Calculated properties

We ran r²SCAN on Al5C3N (P63mc, no. 186) (+1% biaxial strain in the (0001) plane) and found that its lattice constant a is 3.322 Å, its lattice constant c is 21.62 Å, its density is 2.973 g/cm³, its mean distance to the nearest neighbour is 1.930 Å, its shortest distance from Al to its first shell of neighbours is 1.840 Å and its longest distance from Al to its first shell of neighbours is 2.124 Å. In experiments on unstrained Al5C3N (E9_4, P63mc), a = 3.285, c = 21.65 Å. In experiments on unstrained Al5C3N (P63mc), the density is 3.039 g/cm³ (X-ray density, X-ray diffraction).

When Pt2Ir2Sr4C3N (Fmmm, no. 69) is calculated with r²SCAN, the lattice constant a is 7.624 Å, the lattice constant b is 7.676 Å, the lattice constant c is 16.02 Å, the density is 8.323 g/cm³ and the mean distance to the nearest neighbour is 2.177 Å.

When Ca2Ga2O5 (Ima2) is calculated with GGA-PBEsol, the lattice constant a is 14.50 Å, the lattice constant b is 5.576 Å, the lattice constant c is 5.353 Å, the density is 4.598 g/cm³, the mean distance to the nearest neighbour is 1.971 Å and the mean distance from Ca to its 7 nearest neighbours is 2.438 Å.

We ran r²SCAN on LaLu3N2Se2F2 (Cm) (-1% biaxial strain in the (010) plane) and found that its lattice constant a is 13.13 Å, its lattice constant b is 3.827 Å, its lattice constant c is 9.457 Å, its density is 7.915 g/cm³, its mean distance to the nearest neighbour is 2.369 Å and its shortest distance from N to its first shell of neighbours is 2.159 Å.

When Hf2SSe2Te (P3m1) is calculated with r2SCAN+D3(BJ), the lattice constant a is 3.768 Å, the lattice constant c is 12.59 Å, the density is 7.234 g/cm³ and the mean distance to the nearest neighbour is 2.660 Å.

When In2NiAg3 (Pm, no. 6) is calculated with GGA-PBEsol, the lattice constant a is 3.123 Å, the lattice constant b is 4.556 Å, the lattice constant c is 7.331 Å, the density is 9.976 g/cm³, the mean distance to the nearest neighbour is 2.778 Å and the mean distance from Ni to its 12 nearest neighbours is 2.858 Å.

We ran r²SCAN on Fe2AlB2 (Cmmm) and found that its lattice constant a is 2.891 Å, its lattice constant b is 10.94 Å, its lattice constant c is 2.863 Å, its density is 5.878 g/cm³ and its mean distance to the nearest neighbour is 1.999 Å. When it is measured, a = 2.926, b = 11.032, c = 2.868 Å (powder XRD, on the paper's own axes).

When AsPO2F6 (P-1, no. 2) (at 2 GPa) is calculated with r2SCAN+D3(BJ), the lattice constant a is 5.218 Å, the lattice constant b is 6.714 Å, the lattice constant c is 6.905 Å, the density is 3.578 g/cm³, the mean distance to the nearest neighbour is 1.607 Å and the shortest distance from F to its first shell of neighbours is 1.507 Å.

We ran r²SCAN on Mg6GeO8 (Fm-3m, no. 225) and found that its lattice constant a is 8.386 Å, its density is 3.901 g/cm³ and its mean distance to the nearest neighbour is 2.008 Å.

When GeH4 (I-43m, no. 217) is calculated with HSE06+D3 (remark: doubtful: two programs disagree under rev-vdW-DF2), the lattice constant a is 5.400 Å.

We ran r²SCAN on zinc-blende SiGe (at 3 GPa) and found that its lattice constant a is 5.483 Å, its density is 4.058 g/cm³, its mean distance to the nearest neighbour is 2.374 Å, its shortest distance from Ge to its first shell of neighbours is 2.374 Å, its longest distance from Ge to its first shell of neighbours is 2.374 Å and its change in volume is -3.230 %.

When ScIn2AlN4 (R-3m) is calculated with GGA-PBEsol, the lattice constant a is 3.163 Å, the lattice constant c is 30.86 Å, the density is 6.663 g/cm³, the mean distance to the nearest neighbour is 2.201 Å, the shortest distance from Sc to its first shell of neighbours is 2.212 Å and the longest distance from Sc to its first shell of neighbours is 2.212 Å.

When In2GaAlP3Sb (Cm) (-1% biaxial strain in the (001) plane) is calculated with HSE, the lattice constant a is 8.207 Å, the lattice constant b is 8.135 Å, the lattice constant c is 5.929 Å, the density is 4.539 g/cm³, the mean distance to the nearest neighbour is 2.465 Å and the shortest distance from Al to its first shell of neighbours is 2.399 Å.

When Nb2Ru (Fmmm) is calculated with r²SCAN, the lattice constant a is 4.526 Å, the lattice constant b is 4.528 Å, the lattice constant c is 9.686 Å, the density is 9.598 g/cm³, the mean distance to the nearest neighbour is 2.761 Å and the mean distance from Ru to its 8 nearest neighbours is 2.761 Å.

We ran r²SCAN on Ag2B2SeTe3 (C2) (+3% biaxial strain in the (001) plane) and found that its lattice constant a is 11.74 Å, its lattice constant b is 6.337 Å, its lattice constant c is 5.845 Å, its density is 6.180 g/cm³, its mean distance to the nearest neighbour is 2.339 Å and its shortest distance from B to its first shell of neighbours is 2.108 Å.

When GaInAg2SeTe3 (P1, no. 1) (at 6 GPa) is calculated with r²SCAN, the lattice constant a is 6.033 Å, the lattice constant b is 6.317 Å, the lattice constant c is 7.023 Å, the density is 6.670 g/cm³ and the mean distance to the nearest neighbour is 2.530 Å.

When SbSO (I4/mmm, no. 139) is calculated with r²SCAN, the lattice constant a is 3.825 Å, the lattice constant c is 14.33 Å, the density is 5.380 g/cm³, the mean distance to the nearest neighbour is 2.201 Å and the mean distance from Sb to its 4 nearest neighbours is 2.275 Å.

When AlSiP (R3m, no. 160) (+1.5% biaxial strain in the (11-20) plane) is calculated with r²SCAN, the lattice constant a is 3.888 Å, the lattice constant c is 29.09 Å, the density is 2.277 g/cm³, the mean distance to the nearest neighbour is 2.354 Å, the shortest distance from Si to its first shell of neighbours is 2.307 Å and the longest distance from Si to its first shell of neighbours is 2.519 Å.

We ran r²SCAN on Cu4Ag (C2/m) and found that its lattice constant a is 4.388 Å, its lattice constant b is 13.63 Å, its lattice constant c is 2.674 Å, its density is 9.488 g/cm³, its mean distance to the nearest neighbour is 2.541 Å and its mean distance from Cu to its 12 nearest neighbours is 2.606 Å.

When Pb3Sn3Si2 (P3m1, no. 156) is calculated with r²SCAN, the lattice constant a is 4.522 Å, the lattice constant c is 15.04 Å, the density is 6.448 g/cm³, the mean distance to the nearest neighbour is 2.706 Å, the shortest distance from Si to its first shell of neighbours is 2.386 Å and the longest distance from Si to its first shell of neighbours is 2.386 Å.

We ran HSE on NaRb5O2Te (P4/mmm, no. 123) and found that its lattice constant a is 5.566 Å, its lattice constant c is 10.40 Å, its density is 3.144 g/cm³, its mean distance to the nearest neighbour is 2.733 Å and its mean distance from O to its nearest neighbour is 2.162 Å.

We ran GGA-PBEsol on Pd2ZrCeSb2 (C2/m, no. 12) (+1.5% uniaxial strain along [11-20]) and found that its lattice constant a is 7.845 Å, its lattice constant b is 4.624 Å, its lattice constant c is 7.011 Å, its density is 8.981 g/cm³, its mean distance to the nearest neighbour is 2.796 Å and its shortest distance from Pd to its first shell of neighbours is 2.677 Å.

We ran r²SCAN on Pb3Sn3S2Se4 (C2, no. 5) (+0.5% biaxial strain in the (010) plane) and found that its lattice constant a is 7.425 Å, its lattice constant b is 12.93 Å, its lattice constant c is 7.422 Å, its density is 6.718 g/cm³, its mean distance to the nearest neighbour is 2.869 Å and its shortest distance from S to its first shell of neighbours is 2.737 Å.

We ran r²SCAN on RbCs3S2 (P-4m2, no. 115) and found that its lattice constant a is 5.708 Å, its lattice constant c is 8.071 Å, its density is 3.462 g/cm³, its mean distance to the nearest neighbour is 3.486 Å, its shortest distance from Cs to its first shell of neighbours is 3.467 Å and its longest distance from Cs to its first shell of neighbours is 3.524 Å.

We ran HSE on In2Ga4NP4As (P1) (-0.5% biaxial strain in the (100) plane) and found that its lattice constant a is 6.659 Å, its lattice constant b is 6.644 Å, its lattice constant c is 7.395 Å, its density is 4.885 g/cm³, its mean distance to the nearest neighbour is 2.230 Å and its shortest distance from As to its first shell of neighbours is 2.399 Å.

When Ag2Pt3 (C2/m, no. 12) is calculated with GGA-PBEsol, the lattice constant a is 4.777 Å, the lattice constant b is 2.767 Å, the lattice constant c is 11.82 Å, the density is 17.17 g/cm³, the mean distance to the nearest neighbour is 2.760 Å and the mean distance from Ag to its 12 nearest neighbours is 2.801 Å.

When Ni2Pt (P-3m1) is calculated with r²SCAN, the lattice constant a is 2.644 Å, the lattice constant c is 6.200 Å, the density is 13.82 g/cm³, the mean distance to the nearest neighbour is 2.495 Å and the mean distance from Ni to its 12 nearest neighbours is 2.589 Å.

We ran r²SCAN on In2ZnHf (C2/m, no. 12) and found that its lattice constant a is 6.087 Å, its lattice constant b is 6.064 Å, its lattice constant c is 4.270 Å, its density is 9.978 g/cm³, its mean distance to the nearest neighbour is 3.022 Å and its mean distance from Hf to its 12 nearest neighbours is 3.032 Å.

We ran r2SCAN+D3(BJ) on As4Se3 (R-3m, no. 166) and found that its lattice constant a is 3.748 Å, its lattice constant c is 39.44 Å, its density is 5.573 g/cm³, its mean distance to the nearest neighbour is 2.610 Å, its shortest distance from As to its first shell of neighbours is 2.526 Å and its longest distance from As to its first shell of neighbours is 2.781 Å.

When tialite (TiAl2O5) (-0.75% biaxial strain in the (100) plane) is calculated with r²SCAN, the lattice constant a is 3.615 Å, the lattice constant b is 9.277 Å, the lattice constant c is 9.598 Å, the density is 3.752 g/cm³, the mean distance to the nearest neighbour is 1.847 Å and the shortest distance from O to its first shell of neighbours is 1.820 Å. Experimentally, TiAl2O5 (pseudobrookite, Cmcm) has a = 3.6 Å (Cmcm setting, single-crystal X-ray diffraction, on the paper's own axes). Experimentally, unstrained TiAl2O5 (Cmcm) has a density of 3.77 g/cm³ (theoretical density).

When Ba2IrNiO6 (Fm-3m) is calculated with HSE, the lattice constant a is 8.035 Å, the density is 7.959 g/cm³, the mean distance to the nearest neighbour is 2.125 Å and the mean distance from Ba to its 12 nearest neighbours is 2.842 Å.

When AgTiB (Cmcm, no. 63) (-2.4% biaxial strain in the (100) plane) is calculated with r²SCAN, the lattice constant a is 3.417 Å, the lattice constant b is 14.42 Å, the lattice constant c is 2.986 Å, the density is 7.518 g/cm³, the mean distance to the nearest neighbour is 2.158 Å and the shortest distance from B to its first shell of neighbours is 1.727 Å.